Calculated properties

Compound  Symmetry  Case  Theory  Remark  Result  observed
TiSiC2  P3m1  +1% biaxial strain in the (0001) plane  PBEsol  -  volume per atom 12 Å³ per atom  -
ordered Ta1.5Nb0.5O5  Pm, no. 6  -  PBEsol  -  hole effective mass (harmonic mean over directions) 2.077 m₀  -
NaFeF3  Cmcm, no. 63  spins alternating (001) planes  PBE+U  -  largest local magnetic moment (spin contribution) 3.640 Bohr magnetons  NaFeF3 (Pnma): ordered moment 4.242 μB (for Fe, powder neutron diffraction)
W3MoS8  P-6m2  +0.75% shear strain between [1-100] and [0001]  GFN1-xTB (tight binding)  -  electron effective mass 0.89 m₀  -
TmN  Fm-3m  -  SCAN  -  volume per atom 14 Å³ per atom  volume 13.90 Å³/atom (diffraction)
PbRuO3  Pm-3m, no. 221  on the lattice of BaRuO3  PBEsol  doubtful  net spin moment 0.3 μ_B/atom  -
Hf2ZrS6  -  nanosheet, +1.5% biaxial strain in its plane  HSEsol  -  CBM depth below vacuum 5.0 eV  -
HfZrO4  Pmmn  +1% uniaxial strain along [100]  AM05  -  electron effective mass 0.85 m₀  -